Simulation summary

formula & symmetry & system & functional & remark & result & observed \\
\hline
cubic MoTi & Pm$\bar{3}$m & on the lattice of NbTi & PBEsol & doubtful & aggregate shear-wave velocity V$_{S}$ 1.290 km/s; θ$_{D}$ from the mean sound velocity 171.2 K & - \\
hexagonal GdCo$_{2}$Ga$_{9}$ & P6/mmm & - & PBE+U & - & maximum local spin moment 7.040 μ_B & - \\
YTaO4 & P-4m2 & - & rev-vdW-DF2 & doubtful & effective mass of electrons 0.69 m₀ & - \\
thortveitite-type magnesium diarsenate & C2/m & - & CHGNet 0.3.0 (machine-learned potential) & - & atomic volume 12.3 Å³/atom & volume 11.77 Å³/atom (diffraction) \\
orthorhombic plumbous oxide & Pmn2$_{1}$ & - & MS2 & - & calculated energy band gap 1.66 eV & PbO (tetragonal alpha-PbO, P4/nmm): band gap 1.9 eV (optical measurement) \\
trigonal MgZn$_{2}$O$_{3}$ & P3m1 & -0.75% biaxial strain in the (10-10) plane & PET-OMat-S (machine-learned potential) & - & atomic volume 12.3 Å³/atom & - \\
rhombohedral aluminum(III) oxide & R$\bar{3}$ & - & GW (G₀W₀@PBE) & - & calculated energy band gap 8.32 eV & Al2O3 (phase not stated): band gap 8.7 eV \\
trigonal Ti$_{3}$O & P312 & - & CHGNet 0.3.0 (machine-learned potential) & - & atomic volume 13.7 Å³/atom & Ti3O (P-31c): volume 13.72 Å³/atom (diffraction) \\
tetragonal HfZrCN & P4/mmm & - & PBEsol & - & lowest zone-center optical phonon frequency (negative if imaginary) 186.9 cm⁻¹ & - \\
SrPbO2 & Pma2 & - & PW91 & - & hole effective mass (harmonic mean over directions) 0.308 m₀ & - \\
Sb4Se3Te3 & - & sheet, +4.5% biaxial strain in its plane & PBE+D3(BJ) & - & hole effective mass (harmonic mean over directions) 0.899 m₀; strain energy 30.07 meV/atom; average in-plane stress σ$_{2D}$ (+ tensile, − compressive) 3.298 N/m & - \\
B2 AlRu & Pm$\bar{3}$m & - & PBE & - & atomic volume 13.6 Å³/atom & volume 13.39 Å³/atom (diffraction) \\